Relaxed structures from a DFT study of Br on O's site in Y3Al5O12 (Ia-3d)

They can include metastable forms and reference structures, such as a clean host or a free molecule. Learned potentials proposed many of the starting structures, and made any amorphous part.

A periodic cell (Al40BrO95Y24, charge +1), relaxed in r2SCAN:
160
Lattice="0 0 -12.0104 0 12.0104 0 12.0104 0 0" pbc="T T T"
Y 3.066 1.524 -11.959
Al 8.982 1.508 -11.995
Al 3.001 4.516 -12.009
Y 9.011 4.505 -12.006
Al 0.008 5.993 -12.005
Al 6.01 6.007 -12.002
Y 3.011 7.508 -12.004
Al 9.01 7.497 -12.003
Y 8.981 10.49 -11.969
Al 6.018 12.001 -11.995
Al 3.059 10.511 -11.931
Al 11.979 11.999 -11.949
O 5.414 1.791 -11.634
O 6.614 4.223 -11.636
O 0.622 7.791 -11.64
O 11.371 10.209 -11.578
O 7.784 0.369 -11.388
O 4.213 5.65 -11.405
O 10.233 6.37 -11.408
O 1.809 11.648 -11.41
O 9.612 2.633 -10.794
O 2.402 3.384 -10.791
O 8.404 8.616 -10.782
O 3.63 9.343 -10.772
Y 0.006 3.007 -10.522
Al 6.016 3.009 -10.501
Al 0.006 8.989 -10.493
Y 6.017 8.991 -10.49
O 11.638 0.625 -10.233
O 0.373 5.398 -10.224
O 6.375 6.606 -10.216
O 5.64 11.397 -10.206
O 3.386 1.213 -9.604
O 8.638 4.789 -9.613
O 2.638 7.212 -9.612
O 9.347 10.788 -9.628
O 7.223 2.397 -9.369
O 4.793 3.614 -9.381
O 10.796 8.384 -9.37
O 1.236 9.597 -9.383
Al 10.478 0.002 -9.071
Al 3.006 3.011 -9.004
Al 9.01 3.003 -9.009
Al 1.506 5.998 -9.01
Y 4.507 6.001 -9.001
Al 7.506 6.001 -9.002
Y 10.505 5.997 -9.013
Al 3.014 8.988 -8.992
Al 9.006 8.995 -8.998
Y 1.525 12.001 -9.046
Al 4.512 12.005 -8.993
Y 7.495 12.009 -8.995
O 1.219 2.402 -8.651
O 10.797 3.612 -8.648
O 4.796 8.389 -8.623
O 7.223 9.605 -8.626
O 9.38 1.211 -8.409
O 2.634 4.791 -8.394
O 8.64 7.212 -8.392
O 3.382 10.781 -8.406
O 11.621 11.354 -7.911
O 5.635 0.608 -7.781
O 6.379 5.395 -7.784
O 0.373 6.622 -7.801
Al 0.009 3.013 -7.523
Y 6.001 3.007 -7.505
Y 0.013 8.967 -7.524
Al 6.007 9.003 -7.496
O 3.618 2.641 -7.237
O 8.405 3.368 -7.221
O 2.404 8.631 -7.215
O 9.617 9.376 -7.225
O 1.789 0.369 -6.716
O 10.224 5.643 -6.6
O 4.227 6.375 -6.607
O 7.793 11.649 -6.61
O 11.405 1.796 -6.392
O 0.591 4.253 -6.396
O 6.618 7.793 -6.364
O 5.398 10.223 -6.371
Al 11.935 11.95 -6.259
Al 6.005 0 -6.012
Al 3.005 1.505 -6.037
Y 9.001 1.504 -6.003
Y 3.019 4.508 -6.003
Al 8.984 4.522 -6.022
Al 6.005 6.01 -5.998
Al 0.008 6.055 -6.026
Al 3.014 7.502 -6.003
Y 9.005 7.516 -6.005
Y 3.008 10.506 -6.016
Al 9.008 10.511 -6.018
O 0.595 10.234 -5.691
O 6.605 1.788 -5.628
O 5.399 4.223 -5.628
O 11.414 7.815 -5.634
O 10.248 11.648 -5.462
O 4.202 0.362 -5.407
O 7.786 5.646 -5.393
O 1.788 6.383 -5.396
O 2.497 2.67 -4.8
O 9.585 3.4 -4.787
O 3.619 8.629 -4.79
O 8.409 9.393 -4.789
Al 5.996 3.005 -4.499
Y 11.865 3.265 -4.523
Al 0.002 9.043 -4.505
Y 6.017 9.005 -4.499
O 11.63 5.476 -4.215
O 5.633 6.619 -4.206
O 6.39 11.408 -4.231
Br 0.688 0.708 -4.133
O 8.644 1.204 -3.602
O 3.369 4.817 -3.581
O 9.376 7.238 -3.607
O 2.73 10.735 -3.544
O 4.789 2.394 -3.356
O 7.214 3.603 -3.365
O 1.213 8.434 -3.355
O 10.789 9.642 -3.369
Y 4.57 0.023 -3.031
Al 7.5 0 -3.006
Al 3.013 3.022 -2.998
Al 8.984 3.007 -2.985
Y 1.512 6.034 -2.994
Al 4.51 6.019 -2.983
Y 7.501 6.01 -2.999
Al 10.494 6.038 -2.979
Al 3.055 8.982 -3.002
Al 9.003 9.005 -3.006
Y 10.427 11.987 -2.867
O 1.2 3.598 -2.666
O 10.756 2.414 -2.627
O 7.24 8.394 -2.629
O 4.834 9.59 -2.624
O 9.377 4.801 -2.399
O 3.373 7.239 -2.368
O 8.615 10.79 -2.381
Al 1.795 11.653 -2.403
O 2.734 1.122 -2.207
O 6.385 0.601 -1.783
O 5.64 5.403 -1.778
O 11.642 6.614 -1.776
O 0.291 11.303 -1.654
Al -0.001 2.982 -1.513
Y 6.002 3.015 -1.49
Al 6.035 8.998 -1.486
Y 11.958 8.965 -1.471
O 8.387 2.634 -1.207
O 3.602 3.386 -1.213
O 9.614 8.637 -1.209
O 2.396 9.507 -1.224
O 10.194 0.362 -0.582
O 1.79 5.644 -0.612
O 7.797 6.372 -0.602
O 4.259 11.615 -0.561
O 0.589 1.762 -0.383
O 11.42 4.212 -0.38
O 5.407 7.791 -0.361
O 6.635 10.211 -0.348

A periodic cell (Al40BrO95Y24, charge -1), relaxed in r2SCAN:
160
Lattice="0 0 -12.0104 0 12.0104 0 12.0104 0 0" pbc="T T T"
Al 9.001 1.516 -11.99
Al 3.014 4.501 -12.004
Y 9.011 4.509 -12.006
Al 0.014 5.989 -12
Al 6.013 6.017 -12.001
Y 3.006 7.529 -11.984
Al 9.012 7.504 -11.996
Y 9.004 10.492 -11.965
Al 6.084 0.026 -11.95
Al 12 11.967 -11.933
O 5.466 1.819 -11.629
O 6.637 4.247 -11.632
O 0.578 7.767 -11.603
O 11.344 10.197 -11.554
O 7.822 0.379 -11.355
O 4.23 5.637 -11.395
O 10.225 6.361 -11.402
O 1.732 11.58 -11.219
O 9.605 2.652 -10.788
O 2.387 3.363 -10.807
O 8.413 8.618 -10.77
O 3.585 9.415 -10.849
Y 0.027 2.99 -10.53
Al 6.028 3.034 -10.502
Y 5.977 9.041 -10.504
Al 12.005 8.984 -10.479
O 11.601 0.658 -10.231
O 0.371 5.39 -10.217
O 6.382 6.622 -10.214
O 5.706 11.399 -10.151
O 3.406 1.225 -9.608
O 8.64 4.799 -9.604
O 2.644 7.226 -9.613
O 9.348 10.79 -9.603
O 7.226 2.414 -9.358
O 4.802 3.634 -9.383
O 10.782 8.381 -9.352
O 1.213 9.567 -9.351
Al 10.478 0.011 -9.059
Y 1.529 0.002 -9.047
Al 4.516 0.001 -9.001
Al 3.016 2.999 -9.036
Al 9.012 3.009 -9.004
Al 1.511 6.01 -9.02
Y 4.511 6.015 -9.017
Al 7.508 6.014 -9.002
Y 10.509 6.001 -9.015
Al 3.005 9.036 -9.035
Al 8.999 8.998 -8.991
Y 7.504 12.005 -8.953
O 10.799 3.612 -8.652
O 1.225 2.408 -8.647
O 4.782 8.415 -8.643
O 7.221 9.599 -8.616
O 9.379 1.219 -8.393
O 2.64 4.797 -8.415
O 8.64 7.214 -8.378
O 3.383 10.796 -8.41
O 11.619 11.368 -7.899
O 5.631 0.619 -7.767
O 6.381 5.407 -7.79
O 0.377 6.625 -7.808
Al 0.009 3.014 -7.528
Y 5.994 3.003 -7.506
Y 0.019 8.977 -7.521
Al 5.989 9.013 -7.498
O 3.623 2.646 -7.249
O 8.412 3.376 -7.217
O 2.41 8.651 -7.21
O 9.606 9.384 -7.215
O 1.784 0.376 -6.69
O 10.229 5.649 -6.61
O 4.233 6.385 -6.619
O 7.783 11.651 -6.588
O 11.404 1.803 -6.395
O 0.586 4.262 -6.411
O 6.606 7.803 -6.367
O 5.392 10.229 -6.363
Al 11.942 11.963 -6.239
Al 5.981 0.011 -5.984
Al 3.001 1.516 -6.035
Y 9.005 1.509 -5.988
Y 3.02 4.519 -6.032
Al 8.998 4.526 -6.022
Al 6.011 6.016 -6.008
Al 0.01 6.059 -6.03
Al 3.016 7.511 -6.014
Y 9.004 7.522 -6.004
Y 2.987 10.521 -5.957
Al 9.002 10.516 -6.005
O 0.569 10.232 -5.698
O 6.625 1.797 -5.629
O 5.421 4.23 -5.642
O 11.398 7.811 -5.646
O 10.241 11.654 -5.46
O 4.198 0.38 -5.402
O 7.798 5.654 -5.405
O 1.792 6.381 -5.421
O 2.463 2.715 -4.846
O 9.605 3.408 -4.79
O 3.637 8.613 -4.787
O 8.4 9.39 -4.787
Al 6.034 3.025 -4.504
Y 11.906 3.249 -4.524
Y 5.992 9.016 -4.488
Al 12.002 9.038 -4.513
O 11.634 5.479 -4.227
O 5.654 6.608 -4.217
O 6.364 11.402 -4.209
Br 0.698 0.688 -4.099
O 8.644 1.213 -3.605
O 3.382 4.816 -3.618
O 9.377 7.236 -3.607
O 2.653 10.708 -3.592
O 4.84 2.439 -3.374
O 7.249 3.63 -3.371
O 1.194 8.377 -3.405
O 10.778 9.623 -3.382
Al 7.495 0.009 -3.009
Al 3.042 3.032 -3.035
Al 9.001 3.012 -2.982
Y 1.525 6.033 -2.981
Al 4.524 6.005 -3.003
Y 7.512 6.013 -2.996
Al 10.507 6.04 -2.984
Al 3.009 8.971 -3.002
Al 9.002 9.009 -3.001
Y 4.519 11.997 -2.906
Y 10.449 11.972 -2.852
O 1.195 3.646 -2.672
O 10.765 2.429 -2.629
O 7.229 8.401 -2.632
O 4.806 9.591 -2.589
O 2.763 1.319 -2.417
O 9.39 4.809 -2.393
O 3.394 7.21 -2.406
O 8.614 10.791 -2.391
Al 1.895 11.695 -2.23
O 6.423 0.62 -1.764
O 5.655 5.414 -1.784
O 11.644 6.599 -1.771
O 0.245 11.263 -1.661
Al 0.016 2.986 -1.522
Y 5.993 3.009 -1.493
Al 6.038 9.012 -1.475
Y 11.995 8.965 -1.475
O 8.406 2.641 -1.204
O 3.635 3.412 -1.22
O 9.603 8.633 -1.21
O 2.317 9.247 -1.221
O 10.199 0.369 -0.575
O 1.794 5.637 -0.597
O 7.803 6.382 -0.605
O 0.604 1.741 -0.412
O 11.427 4.201 -0.374
O 5.421 7.798 -0.353
O 4.408 11.634 -0.417
O 6.686 10.21 -0.345
Y 3.037 1.435 -0.064
Al 2.963 10.603 -0.148

A periodic cell (Al40BrO95Y24, charge +3), relaxed in r2SCAN:
160
Lattice="0 0 -12.0104 0 12.0104 0 12.0104 0 0" pbc="T T T"
Al 8.99 1.505 -11.986
Y 9.007 4.497 -11.992
Al 0 5.974 -11.992
Al 6.005 5.992 -12.001
Y 3.013 7.486 -11.982
Al 8.982 7.486 -11.985
Y 8.962 10.494 -11.967
Y 3.006 1.543 -11.869
Al 11.95 11.985 -11.95
Al 3.104 10.543 -11.846
O 5.382 1.789 -11.63
O 6.61 4.206 -11.632
O 0.631 7.784 -11.637
O 11.351 10.189 -11.571
O 7.771 0.374 -11.397
O 4.2 5.627 -11.425
O 10.226 6.373 -11.404
O 1.8 11.64 -11.403
O 9.617 2.624 -10.774
O 2.39 3.396 -10.776
O 8.386 8.624 -10.778
O 3.65 9.332 -10.765
Al 6.012 2.999 -10.491
Y 11.988 2.999 -10.49
Al 0.009 8.982 -10.483
Y 6.027 8.979 -10.483
O 11.637 0.611 -10.229
O 0.361 5.386 -10.216
O 6.373 6.594 -10.216
O 5.585 11.415 -10.248
O 3.368 1.214 -9.613
O 8.65 4.782 -9.593
O 2.641 7.209 -9.613
O 9.34 10.793 -9.631
O 7.225 2.386 -9.361
O 4.789 3.607 -9.374
O 10.798 8.386 -9.355
O 1.241 9.602 -9.383
Al 10.47 12.008 -9.067
Al 4.508 0.003 -8.986
Y 7.495 0.003 -9.002
Al 3.003 3.019 -8.99
Al 9.011 2.994 -8.984
Al 1.501 5.997 -9.013
Y 4.515 5.993 -9.003
Al 7.51 5.998 -8.995
Y 10.503 6 -8.995
Al 3.014 8.984 -8.981
Al 9.004 9.005 -8.989
Y 1.51 11.995 -9.029
O 1.22 2.377 -8.626
O 10.801 3.567 -8.586
O 4.793 8.396 -8.616
O 7.219 9.627 -8.624
O 9.392 1.203 -8.368
O 2.627 4.789 -8.391
O 8.636 7.222 -8.39
O 3.372 10.796 -8.398
O 11.617 11.357 -7.899
O 5.644 0.596 -7.78
O 6.382 5.387 -7.779
O 0.377 6.626 -7.798
Al 0.033 2.983 -7.473
Y 6.008 3.016 -7.496
Y 0.008 8.962 -7.518
Al 6.01 9.009 -7.494
O 3.617 2.633 -7.243
O 8.398 3.359 -7.199
O 2.39 8.644 -7.215
O 9.633 9.395 -7.209
O 1.774 0.37 -6.639
O 10.225 5.653 -6.593
O 4.231 6.369 -6.631
O 7.825 11.655 -6.573
O 0.593 4.253 -6.378
O 6.625 7.795 -6.369
O 5.405 10.232 -6.364
Al 11.954 11.922 -6.263
O 11.527 1.753 -6.231
Y 3.012 4.535 -6.051
Al 3.018 1.522 -6.029
Y 8.982 1.517 -5.969
Al 8.986 4.526 -6.014
Al 6.01 6.008 -5.998
Al 0.007 6.062 -6.026
Al 3.013 7.489 -6.04
Y 9 7.518 -6.004
Y 3.03 10.496 -6.021
Al 9.047 10.522 -5.985
Al 6.023 12.007 -6.014
O 6.592 1.782 -5.61
O 5.384 4.223 -5.614
O 11.43 7.828 -5.626
O 0.595 10.281 -5.626
O 4.202 0.368 -5.394
O 7.784 5.644 -5.386
O 1.784 6.396 -5.399
O 10.311 11.667 -5.38
O 2.544 2.728 -4.8
O 9.596 3.404 -4.779
O 3.654 8.584 -4.831
O 8.414 9.401 -4.779
Al 5.974 3.001 -4.489
Y 11.869 3.293 -4.488
Al 0.003 9.043 -4.483
Y 6.056 8.999 -4.51
O 11.631 5.488 -4.211
O 5.65 6.638 -4.203
O 6.383 11.411 -4.215
Br 1.067 0.793 -3.861
O 8.655 1.198 -3.596
O 3.373 4.912 -3.599
O 9.367 7.229 -3.603
O 2.753 10.651 -3.584
O 7.2 3.576 -3.354
O 10.77 9.62 -3.366
O 4.732 2.394 -3.333
O 1.219 8.459 -3.311
Y 4.569 0.013 -3.099
Al 3.05 3.228 -3.062
Al 3.127 8.906 -3.101
Al 7.508 0.003 -2.99
Al 8.988 2.993 -2.977
Y 7.504 5.992 -2.998
Al 10.476 6.024 -2.98
Y 1.49 6.082 -2.995
Al 4.532 6.068 -2.975
Al 8.985 8.999 -3.006
Y 10.461 11.967 -2.891
O 1.218 3.615 -2.664
O 10.792 2.382 -2.638
O 7.238 8.395 -2.621
O 4.833 9.57 -2.641
O 2.297 0.881 -2.462
O 9.378 4.777 -2.398
O 8.631 10.799 -2.37
O 3.376 7.261 -2.344
Al 1.884 11.074 -2.134
O 6.357 0.607 -1.797
O 5.622 5.382 -1.778
O 11.62 6.597 -1.769
O 0.243 11.228 -1.667
Al 0.013 2.978 -1.498
Y 6.011 3.002 -1.475
Al 6.026 8.988 -1.487
Y 11.823 8.888 -1.438
O 8.393 2.625 -1.202
O 3.511 3.306 -1.241
O 9.574 8.625 -1.201
O 2.395 9.618 -1.205
O 4.133 11.704 -0.693
O 10.198 0.36 -0.582
O 1.783 5.643 -0.624
O 7.785 6.355 -0.6
O 0.611 1.749 -0.374
O 11.418 4.195 -0.368
O 5.399 7.78 -0.36
O 6.572 10.232 -0.358
Al 6.008 0.017 -0.004
Al 2.978 4.501 -0.015

A periodic cell (Al40BrO95Y24, charge +2, atomic moments summing to 0.9 μB), relaxed in r2SCAN:
160
Lattice="0 0 -12.0104 0 12.0104 0 12.0104 0 0" pbc="T T T"
Al 6.056 0.029 -11.992
Al 8.995 1.523 -11.993
Y 9.005 4.513 -12.008
Al 0.002 5.988 -12.007
Y 3.016 7.496 -12
Al 8.988 7.502 -11.993
Y 8.984 10.505 -11.963
Y 3.03 1.542 -11.865
Al 3.01 10.532 -11.852
Al 11.961 11.994 -11.942
O 5.411 1.805 -11.63
O 6.605 4.23 -11.644
O 0.638 7.803 -11.648
O 11.338 10.194 -11.554
O 7.791 0.388 -11.389
O 4.197 5.649 -11.431
O 10.229 6.384 -11.416
O 1.77 11.648 -11.336
O 9.614 2.65 -10.79
O 2.391 3.412 -10.783
O 8.392 8.63 -10.777
O 3.611 9.325 -10.781
Al 6.017 3.024 -10.497
Y 11.993 3.005 -10.51
Al 0.002 8.985 -10.48
Y 6.021 8.996 -10.492
O 11.622 0.63 -10.22
O 0.363 5.405 -10.23
O 6.367 6.61 -10.224
O 5.622 11.412 -10.218
O 3.378 1.228 -9.586
O 8.637 4.8 -9.613
O 2.637 7.212 -9.618
O 9.347 10.8 -9.614
O 7.223 2.406 -9.368
O 4.788 3.624 -9.38
O 10.791 8.383 -9.359
O 1.228 9.597 -9.372
Y 1.502 0.003 -9.012
Al 4.507 0.006 -8.984
Y 7.505 0.012 -8.989
Al 10.477 0.009 -9.043
Al 3 3.028 -8.993
Al 9.007 3.014 -9.001
Al 1.497 6.007 -9.018
Y 4.51 6.005 -9.009
Al 7.502 6.011 -9.004
Y 10.498 6.009 -9.007
Al 3.004 8.989 -8.988
Al 9.004 9.009 -8.99
O 1.214 2.407 -8.643
O 10.793 3.611 -8.629
O 4.79 8.402 -8.629
O 7.217 9.623 -8.629
O 9.379 1.224 -8.392
O 2.625 4.801 -8.396
O 8.631 7.226 -8.392
O 3.372 10.791 -8.415
O 11.619 11.384 -7.863
O 5.643 0.612 -7.783
O 6.378 5.399 -7.788
O 0.371 6.629 -7.803
Al 0.007 3.012 -7.508
Y 6.006 3.023 -7.501
Y 0.001 8.983 -7.514
Al 6.002 9.017 -7.502
O 3.613 2.649 -7.237
O 8.399 3.376 -7.214
O 2.396 8.641 -7.221
O 9.625 9.393 -7.213
O 1.792 0.384 -6.674
O 10.221 5.654 -6.602
O 4.227 6.373 -6.636
O 7.819 11.662 -6.601
O 0.592 4.259 -6.393
O 6.617 7.802 -6.378
O 5.401 10.24 -6.373
O 11.443 1.797 -6.334
Al 11.97 11.971 -6.195
Y 3.003 4.538 -6.056
Al 6.028 0.007 -6.025
Al 3.007 1.529 -6.022
Y 9.003 1.522 -5.988
Al 8.983 4.531 -6.019
Al 6.007 6.017 -6.006
Al 0.001 6.058 -6.031
Al 3.013 7.495 -6.038
Y 9.003 7.523 -6.009
Y 3.01 10.503 -6.025
Al 9.036 10.529 -5.996
O 0.595 10.25 -5.665
O 6.596 1.796 -5.619
O 5.386 4.235 -5.624
O 11.416 7.819 -5.628
O 4.213 0.381 -5.409
O 7.782 5.653 -5.393
O 1.778 6.402 -5.406
O 10.277 11.669 -5.397
O 2.523 2.732 -4.798
O 9.588 3.412 -4.782
O 3.663 8.578 -4.827
O 8.409 9.4 -4.789
Al 5.978 3.015 -4.5
Y 11.881 3.244 -4.515
Y 6.051 9.011 -4.517
Al 12.008 9.046 -4.499
O 11.631 5.47 -4.214
O 5.652 6.649 -4.211
O 6.414 11.413 -4.241
Br 0.872 0.719 -3.957
O 2.753 10.66 -3.664
O 8.646 1.216 -3.591
O 3.374 4.933 -3.613
O 9.366 7.235 -3.607
O 4.729 2.417 -3.356
O 7.193 3.597 -3.357
O 10.769 9.624 -3.376
O 1.212 8.458 -3.33
Y 4.559 0.016 -3.146
Al 3.051 3.25 -3.07
Al 3.113 8.946 -3.096
Al 7.506 0.011 -2.994
Al 8.983 3.009 -2.982
Y 7.501 6.009 -3.003
Al 10.479 6.025 -2.99
Y 1.483 6.094 -3.011
Al 4.529 6.092 -2.984
Al 8.988 9.013 -3.011
Y 10.461 11.993 -2.889
O 1.234 3.615 -2.667
O 10.771 2.426 -2.631
O 7.235 8.405 -2.627
O 4.837 9.609 -2.639
O 9.363 4.797 -2.397
O 8.625 10.804 -2.374
O 3.373 7.285 -2.348
Al 1.831 11.178 -2.264
O 2.79 0.622 -1.884
O 6.339 0.602 -1.8
O 5.62 5.41 -1.786
O 11.621 6.608 -1.781
O 0.223 11.222 -1.639
Al 0.021 2.982 -1.515
Y 5.994 3.011 -1.485
Al 6.034 9.018 -1.49
Y 11.841 8.922 -1.448
O 2.374 9.682 -1.278
O 8.378 2.637 -1.204
O 3.535 3.348 -1.25
O 9.581 8.639 -1.206
O 10.199 0.377 -0.578
O 1.785 5.658 -0.634
O 7.784 6.377 -0.604
O 0.607 1.759 -0.381
O 11.427 4.208 -0.382
O 5.4 7.803 -0.37
O 6.62 10.236 -0.35
O 4.258 11.615 -0.45
Al 2.979 4.514 -0.022
Al 6.005 6.012 0

A periodic cell (Al40BrO95Y24, charge +5), relaxed in r2SCAN:
160
Lattice="0 0 -12.0104 0 12.0104 0 12.0104 0 0" pbc="T T T"
Al 6.194 0.037 -11.968
Al 9.073 1.511 -11.997
Al 2.978 4.514 -11.978
Y 9.001 4.497 -11.981
Al 6.003 5.991 -12
Al 12.006 5.971 -11.979
Y 3.019 7.475 -11.991
Al 8.982 7.474 -11.988
Y 9.031 10.471 -11.98
Al 11.945 0.106 -11.802
Y 3.033 1.552 -11.804
Al 2.919 10.505 -11.777
O 11.501 10.273 -11.748
O 5.392 1.727 -11.642
O 6.591 4.186 -11.636
O 0.61 7.769 -11.633
O 7.878 0.366 -11.394
O 4.204 5.635 -11.4
O 10.219 6.359 -11.399
O 1.732 11.702 -11.303
O 9.647 2.628 -10.767
O 8.388 8.636 -10.797
O 3.65 9.344 -10.775
O 2.378 3.401 -10.747
Al 6.009 2.974 -10.493
Y 11.999 3.056 -10.451
Al 0.024 9.029 -10.538
Y 6.031 8.974 -10.495
O 5.592 11.44 -10.29
O 0.365 5.387 -10.205
O 6.384 6.597 -10.221
O 11.61 0.674 -10.143
O 3.377 1.226 -9.574
O 8.654 4.779 -9.591
O 2.643 7.219 -9.62
O 9.378 10.798 -9.65
O 7.233 2.373 -9.375
O 4.786 3.586 -9.371
O 10.805 8.442 -9.409
O 1.246 9.633 -9.417
Y 1.506 0.003 -8.972
Al 10.458 0.008 -9.01
Al 2.999 3.041 -8.969
Al 9.015 3 -8.981
Al 1.504 6.015 -9.007
Y 4.525 6.003 -9.01
Al 7.518 6.004 -8.998
Y 10.502 6.011 -8.998
Al 3.014 8.986 -8.987
Al 9.01 9.012 -9.003
Al 4.524 12.009 -9
Y 7.512 12.008 -8.983
O 1.238 2.385 -8.587
O 10.808 3.571 -8.559
O 4.796 8.401 -8.622
O 7.224 9.64 -8.64
O 2.631 4.804 -8.377
O 8.65 7.233 -8.401
O 3.384 10.799 -8.405
O 9.374 1.208 -8.336
O 11.611 11.355 -7.867
O 5.651 0.598 -7.792
O 6.386 5.395 -7.783
O 0.369 6.638 -7.798
Y 6.035 3.031 -7.504
Al 6.022 9.011 -7.502
Y 12.007 8.978 -7.537
Al 0.041 2.988 -7.443
O 3.609 2.671 -7.187
O 8.388 3.369 -7.202
O 2.37 8.649 -7.233
O 9.633 9.402 -7.219
O 1.768 0.334 -6.63
O 10.23 5.651 -6.585
O 4.214 6.352 -6.64
O 7.831 11.649 -6.588
O 6.625 7.795 -6.372
O 5.422 10.23 -6.365
O 0.623 4.249 -6.342
O 11.535 1.757 -6.199
Al 11.94 11.927 -6.234
Al 3.04 1.44 -6.126
Al 2.998 7.486 -6.071
Y 8.959 1.523 -5.978
Al 8.974 4.539 -6.02
Y 3.023 4.558 -6.043
Al 6.015 6.013 -6.004
Al 0.009 6.08 -6.027
Y 9.009 7.521 -6.003
Y 3.052 10.468 -6.034
Al 9.047 10.518 -5.985
Al 6.045 11.998 -6.037
O 6.596 1.785 -5.615
O 5.379 4.229 -5.623
O 11.433 7.854 -5.632
O 0.603 10.321 -5.589
O 4.229 0.362 -5.433
O 7.78 5.653 -5.381
O 1.79 6.389 -5.403
O 10.298 11.675 -5.358
O 3.665 8.579 -4.879
O 2.267 2.39 -4.755
O 9.556 3.404 -4.776
O 8.439 9.403 -4.765
Al 5.99 3.02 -4.501
Y 11.773 3.331 -4.482
Y 6.067 8.985 -4.508
Al 0.01 9.067 -4.486
O 11.618 5.507 -4.213
O 5.632 6.618 -4.21
O 6.419 11.399 -4.225
Br 1.298 0.952 -3.8
O 8.625 1.199 -3.59
O 3.351 4.806 -3.629
O 9.369 7.235 -3.594
O 2.837 10.687 -3.586
O 4.726 2.428 -3.371
O 1.245 8.432 -3.361
O 7.197 3.581 -3.344
O 10.798 9.641 -3.321
Y 4.626 0.046 -3.172
Al 3.125 8.867 -3.18
Al 8.97 2.996 -2.969
Y 1.487 6.042 -3.004
Al 4.513 6.014 -3.001
Y 7.497 6 -2.994
Al 10.467 6.026 -2.974
Al 8.998 8.989 -2.988
Al 7.503 11.998 -2.969
Y 10.399 11.975 -2.958
Al 3.051 3.168 -2.915
O 1.208 3.612 -2.657
O 2.53 1.215 -2.563
O 10.797 2.354 -2.649
O 7.246 8.404 -2.612
O 4.805 9.516 -2.638
O 9.382 4.768 -2.397
O 3.357 7.223 -2.383
O 0.583 11.7 -2.415
O 8.638 10.803 -2.341
Al 2.219 11.142 -2.032
O 6.331 0.572 -1.768
O 5.603 5.368 -1.781
O 11.633 6.58 -1.771
Y 6.021 3.015 -1.479
Al 12.009 2.976 -1.487
Y 11.897 8.804 -1.499
Al 6.016 8.983 -1.488
O 8.408 2.604 -1.199
O 3.558 3.319 -1.166
O 9.608 8.611 -1.191
O 2.152 9.595 -1.13
O 3.662 11.639 -0.972
O 10.294 0.363 -0.613
O 1.786 5.634 -0.615
O 7.779 6.345 -0.604
O 0.632 1.758 -0.359
O 11.415 4.193 -0.362
O 5.396 7.776 -0.358
O 6.557 10.254 -0.37
